DFT results

HSE predicts that a (110)-oriented surface of HfTiO4 (I4_1md) (slab thickness = 7.1 Å) has an ionization energy of 8.69 eV.

GGA-PBE gives a (001)-oriented surface of t-LaNbO4 (slab thickness = 5.7 Å) an ionization energy of 6.76 eV.

HSE06+D3(BJ) gives a sheet of InGaS2 (P6_3mc) (layer count 3) (remark: doubtful) an ionization energy of 6.81 eV.

GGA-PBEsol predicts that a (11-20)-oriented surface of InAlSb2 (P3m1) (slab thickness = 8.9 Å) has an ionization energy of 4.93 eV.

PBEsol+D3(BJ) gives a (010)-oriented surface of Ga2AlAs3 (Imm2) (slab thickness = 12.2 Å) an ionization energy of 5.13 eV.

HSE gives a (11-20)-oriented surface of TiSiC2 (P6_3mc) (slab thickness = 8.0 Å) an ionization energy of 4.74 eV.

r²SCAN gives a (11-20)-oriented surface of Tl3Br2I (P-6m2) (slab thickness = 4.5 Å) an ionization energy of 5.45 eV.

r²SCAN+rVV10 predicts that a sheet of BiSb3SeTe5 (Cm) (layer count 2) has an ionization energy of 4.86 eV.

r²SCAN predicts that the (010) surface of ScTaO4 (C2/c) (16.2 Å film) has an ionization energy of 6.94 eV.

rev-vdW-DF2 predicts that a sheet of ZrSnS4 (P2/m) (1 monolayer) has an ionization energy of 6.68 eV.

HSE gives a sheet of LaYGeI2 (R3m) (layer count 2) (remark: doubtful: the run may have ended in a false, metastable or unconverged electronic or spin state) an ionization energy of 5.13 eV.

HSE06@PBE gives a (11-20) film of InGaAlAs3 (film thickness ~8 Å, plane indexed on the ordered lattice, N replacing the outermost As atoms) an ionization energy of 5.45 eV.

GGA-PBEsol predicts that a (100)-oriented surface of SnSi3 (Pmn2_1) (film thickness: 8.1 Å, termination: H) has an ionization energy of 4.66 eV.

GGA-PBE gives a sheet of Pb2SeS (remark: doubtful) an ionization energy of 6.59 eV.

HSE06@PBE gives a (11-20)-oriented surface of CuPt-ordered GaAlAs2 (slab thickness = 6.0 Å) an ionization energy of 5.54 eV.

GGA-PBEsol predicts that the (11-20) surface of HgZnS2 (P3m1) (5.9 Å film) has an ionization energy of 6.00 eV.

SCAN gives a (010)-oriented surface of CdPbO2 (P2_1/m) (slab thickness = 8.0 Å) an ionization energy of 5.35 eV.

r²SCAN gives a (010)-oriented surface of Pb2O3 (P2_1/c) (slab thickness = 8.6 Å) an ionization energy of 5.55 eV.

Experiment gives SiO2 (amorphous) an ionisation energy of 9.4 eV. revPBE predicts that a (001)-oriented surface of cristobalite SiO2 (P4_12_12) (slab thickness = 8.9 Å) has an ionization energy of 7.90 eV.

HSE06@PBE gives a (11-20)-oriented surface of GaBP2 (P3m1) (slab thickness = 7.0 Å) an ionization energy of 5.57 eV.

GGA-PBE gives a (010)-oriented surface of Al2GaP2As (Imm2) (slab thickness = 17.6 Å) an ionization energy of 5.32 eV.

optB88-vdW predicts that a (11-20)-oriented surface of InAlO3 (R3c) (slab thickness = 7.7 Å) has an ionization energy of 6.82 eV.

Experiment gives GeS (orthorhombic layered, Pnma) an ionisation energy of 5.74 eV (XPS). LDA+SOC gives a sheet of orthorhombic GeS (layer count 2) an ionization energy of 5.11 eV.

DFT-LDA predicts that a sheet of MgCdCl4 (P2/c) (1 monolayer) has an ionization energy of 8.14 eV.

HSEsol gives a sheet of HfSSe (P21/m) (2 layers) an ionization energy of 6.33 eV.

PBE+D3(BJ) gives a sheet of BiSbTe3 (C2/m) (layer count 2) an ionization energy of 4.81 eV.

GGA-PBE gives a (010)-oriented surface of MgSiP2 (Pna2_1) (slab thickness = 4.0 Å) an ionization energy of 5.92 eV.

GGA-PBEsol gives the (110) surface of SnIrO4 (I41md) (9.3 Å film) an ionization energy of 6.23 eV.

As measured, GeSe (orthorhombic layered, Pnma) has an ionisation energy of 5.48 eV (XPS). optB88-vdW gives a sheet of α-GeSe (Pnma) (layer count 2) an ionization energy of 4.75 eV.

As measured, ZrS2 (P-3m1) has an ionisation energy of 6.9 eV (single crystal, (001) face, photoemission threshold). PBE+D3(BJ) predicts that a sheet of ZrS2 (P-3m1) (2 layers) has an ionization energy of 6.37 eV.

r²SCAN predicts that a (11-20)-oriented surface of Sn3SeTe2 (P-3m1) (slab thickness = 8.9 Å) has an ionization energy of 4.72 eV.

PBE+D3(BJ) gives a sheet of Mo3WS4Se4 (R3m) (layer count 2) (remark: doubtful) an ionization energy of 4.45 eV.